DFT results

Ni2RhAl [P4/mmm, no. 123] / DFT-HSE06 (remark: doubtful: it relaxed to a cell whose proportions differ from the given one's by over 8%; without LO-TO splitting) / highest Γ-point phonon frequency: 328 cm⁻¹
CoBr3 (cobalt(III) bromide) [C2/m, no. 12] / r2SCAN+rVV10 (remark: without LO-TO splitting) / highest Γ-point phonon frequency: 303 cm⁻¹
Sc6As2PSe3 [C2/m, no. 12] / PET-OMat-S (machine-learned potential) (remark: without LO-TO splitting) / highest Γ-point phonon frequency: 302 cm⁻¹
Ti4PAsBiSb [P2/m], +3% biaxial strain in the (001) plane / MACE-MPA-0 (machine-learned potential) (remark: without LO-TO splitting) / highest Γ-point phonon frequency: 373 cm⁻¹
AgGaCl3Br [P1, no. 1], +2% strain along the [100] axis, no transverse cell relaxation / PET-OMAD-S (machine-learned potential) (remark: without LO-TO splitting) / highest Γ-point phonon frequency: 349 cm⁻¹
tetradymite-type Sb2SeTe2, at 4 GPa / PBEsol+D3(BJ)-ATM (remark: without LO-TO splitting) / highest Γ-point phonon frequency: 191 cm⁻¹; vs measured: Sb2SeTe2 (rhombohedral tetradymite-type, R-3m) at ambient pressure: highest zone-centre phonon 168 cm⁻¹ (300 K, polarised micro-Raman)
Hf2V3Pt [R-3m, no. 166], -1.5% axial strain in the [0001] direction / DFT-HSE06 (remark: without LO-TO splitting) / highest Γ-point phonon frequency: 333 cm⁻¹
Cs2K2Mg4SbAs3 [I4mm, no. 107], +1.5% (001) biaxial strain / DFT-r2SCAN (remark: without LO-TO splitting) / highest Γ-point phonon frequency: 305 cm⁻¹
Ti4Fe [I4/m, no. 87], +0.8% (001) biaxial strain / DFT-r2SCAN (remark: without LO-TO splitting) / highest Γ-point phonon frequency: 279 cm⁻¹
CsLiCdO2 [P3m1] / DFT-PBEsol (remark: without LO-TO splitting) / highest Γ-point phonon frequency: 488 cm⁻¹
BaSi6N8O [Imm2, no. 44], at 9 GPa / DFT-PBEsol (remark: without LO-TO splitting) / highest Γ-point phonon frequency: 1161 cm⁻¹
Mn4ZnAl [Cmmm, no. 65] / PET-OMat-S (machine-learned potential) (remark: without LO-TO splitting) / highest Γ-point phonon frequency: 375 cm⁻¹
ReTe2 [P63/mmc] / r2SCAN+rVV10 (remark: without LO-TO splitting) / highest Γ-point phonon frequency: 226 cm⁻¹
MnRuNiAl [F-43m, no. 216], +0.75% axial strain in the [001] direction / DFT-r2SCAN (remark: without LO-TO splitting) / highest Γ-point phonon frequency: 324 cm⁻¹
Ag2TeI6 [R-3, no. 148] / rVV10 (remark: without LO-TO splitting) / highest Γ-point phonon frequency: 139 cm⁻¹
RbK2P [Fm-3m] / MACE-MPA-0+D3(BJ) (machine-learned potential) (remark: without LO-TO splitting) / highest Γ-point phonon frequency: 173 cm⁻¹
AuCoS2 [R-3m, no. 166] / DFT-HSE06 (remark: without LO-TO splitting) / highest Γ-point phonon frequency: 459 cm⁻¹
Sc3Hf2AlRh6 [Immm, no. 71], (010) in-plane biaxial strain of -3.6%, no out-of-plane cell relaxation / DFT-r2SCAN (remark: without LO-TO splitting) / highest Γ-point phonon frequency: 316 cm⁻¹
In3GaP3As [Pm, no. 6] / DFT-PBEsol (remark: without LO-TO splitting) / highest Γ-point phonon frequency: 344 cm⁻¹
BS (boron monosulfide) [P-3m1, no. 164] / DFT (LDA) (remark: without LO-TO splitting) / highest Γ-point phonon frequency: 1055 cm⁻¹; vs measured: BS (rhombohedral layered r-BS, R-3m): highest zone-centre phonon 1041 cm⁻¹ (powder, Raman scattering)
AlSb (aluminum antimonide) [P63/mmc, no. 194], +1% (0001) biaxial strain / DFT-PBEsol (remark: without LO-TO splitting) / highest Γ-point phonon frequency: 295 cm⁻¹; vs measured: unstrained AlSb (F-43m): highest zone-centre phonon 319 cm⁻¹ (infrared reststrahlen reflectivity)
Hf2Ti2P [P-3m1, no. 164] / MACE-MPA-0 (machine-learned potential) (remark: without LO-TO splitting) / highest Γ-point phonon frequency: 363 cm⁻¹
Mn2FeRu [Pmm2], at 4 GPa / PET-OMat-S (machine-learned potential) (remark: without LO-TO splitting) / highest Γ-point phonon frequency: 280 cm⁻¹
Cd3Hg2S4Se [R3m, no. 160] / Stillinger-Weber (force field) (remark: without LO-TO splitting) / highest Γ-point phonon frequency: 371 cm⁻¹
Ge3Si5 [I-42m, no. 121] / DFT-r2SCAN (remark: without LO-TO splitting) / highest Γ-point phonon frequency: 480 cm⁻¹
TiSi4C5 [I-4, no. 82] / PET-OMAD-S+D3(BJ) (machine-learned potential) (remark: without LO-TO splitting) / highest Γ-point phonon frequency: 815 cm⁻¹
SrPdCd4 [P-6m2, no. 187] / PET-OMat-S (machine-learned potential) (remark: without LO-TO splitting) / highest Γ-point phonon frequency: 169 cm⁻¹
ScGaN2 [Cmmm] / DFT-PBEsol (remark: without LO-TO splitting) / highest Γ-point phonon frequency: 632 cm⁻¹
CdPb3S3Se [R3m, no. 160], in the CdHg3S3Se lattice / DFT-PBEsol (remark: doubtful: a control may not isolate what it is meant to, or may not be quite as described; without LO-TO splitting) / highest Γ-point phonon frequency: 292 cm⁻¹
NaAg3ZrSe4 [P-43m, no. 215], +2% (111) biaxial strain / DFT-PBEsol (remark: without LO-TO splitting) / highest Γ-point phonon frequency: 273 cm⁻¹
K5H4F [R-3m, no. 166] / DFT-r2SCAN (remark: without LO-TO splitting) / highest Γ-point phonon frequency: 811 cm⁻¹
CaPdSn [P4/nmm, no. 129] / DFT-PBEsol (remark: without LO-TO splitting) / highest Γ-point phonon frequency: 187 cm⁻¹